First-principles data

Calculations on ZrAl2BaO6 [#155] (pressurized to 6 GPa) with GGA-PBEsol (remark: without LO-TO splitting) yield a highest phonon wavenumber at q = 0 (without LO–TO splitting) of 779 cm⁻¹.
With GGA-PBEsol, we obtain for alpha-GeTe [R3m] (remark: without LO-TO splitting) a highest phonon wavenumber at q = 0 (without LO–TO splitting) of 117 cm⁻¹. Experimentally, it has a highest zone-centre phonon of 127 cm⁻¹ (rhombohedral ferroelectric, Raman scattering).